{"formula": "BaFe2Se4", "sg": "I4/m", "case": "(101) surface, 8.6 Å film", "xc": "PBEsol", "remark": "not the ground state; doubtful", "surface energy [J/m²]": 0.7}
{"formula": "TlCdCrCl6", "sg": "#149", "case": "(11-20) facet, 13.0 Å thick film", "xc": "HSE12", "largest spin moment on one atom [μB]": 2.888}
{"formula": "MnSe2O5", "sg": "#15", "case": "Se_i⁰ defect, 32-atom supercell, referenced to the pure elements", "xc": "r2SCAN", "formation energy [eV]": 3.0}
{"formula": "Co2Ag3Cu3", "sg": "#12", "xc": "PBEsol", "volume [Å³ per atom]": 13}
{"formula": "MgCo2AsP", "sg": "#42", "xc": "LDA", "density of states within about 0.4 eV of the Fermi level [states/eV per atom]": 0.608}
{"formula": "Hf2Ta3NbW2Si4", "sg": "#6", "xc": "PET-OMAD-S (machine-learned potential)", "formation energy [eV per atom]": -0.5}
{"formula": "triclinic CuWO4", "sg": "P-1", "xc": "revM06", "remark": "not the ground state", "theoretical gap between filled and empty levels [eV]": 5.444, "largest spin moment on one atom [μB]": 0.810, "measured": "ordered moment = 0.67 μB (for Cu)"}
{"formula": "Pt2AgGa2", "sg": "P4/mbm", "case": "(100) surface, 11.1 Å film", "xc": "r²SCAN+SOC", "density of states within about 0.2 eV of the Fermi level [states/eV per atom]": 0.285}
{"formula": "Ba3Ca3As2P4", "sg": "#189", "xc": "HSE06", "theoretical widest gap near the Fermi level [eV]": 0.870, "theoretical gap between filled and empty levels [eV]": 0.870}
{"formula": "Pt3Pd7", "sg": "#2", "case": "In_Pd defect (site 1 of 4), on 1 of 21 sublattice sites", "xc": "r2SCAN", "lattice constant a [Å]": 3.916, "lattice constant b [Å]": 5.558, "lattice constant c [Å]": 7.351, "mean distance from the doped site to its 12 nearest neighbours [Å]": 2.789, "change in volume per atom [%]": 0.892}
{"formula": "ilmenite NiTiO3", "sg": "#148", "case": "Cl_O defect, on 1 of 24 sublattice sites", "xc": "r²SCAN+rVV10", "remark": "not the ground state", "substitution energy [eV]": 3.7}
{"formula": "L10 VIr", "case": "Zn_Ir defect, on 1 of 16 sublattice sites", "xc": "r2SCAN", "substitution energy [eV]": 0.7}
{"formula": "Ca2Ga2O5", "sg": "#46", "case": "Co_Ga defect (4-fold site), 12.5% Co doping", "xc": "PBEsol", "net spin moment of the cell [μB]": 4, "largest spin moment on one atom [μB]": 2.640}
{"formula": "YNbSi", "sg": "#129", "case": "(100) facet, 11.9 Å thick film", "xc": "MACE-MPA-0 (machine-learned potential)", "surface energy [J/m²]": 1.6}
{"formula": "TiWO5", "sg": "#8", "case": "(010) facet, 7.6 Å thick film", "xc": "r2SCAN", "ionization potential [eV]": 7.3}
{"formula": "Ca3BSbO3", "sg": "P63/mmc", "case": "Cl substituting for O, 1 in 18", "xc": "PBEsol", "remark": "doubtful", "net spin moment of the cell [μB]": 1}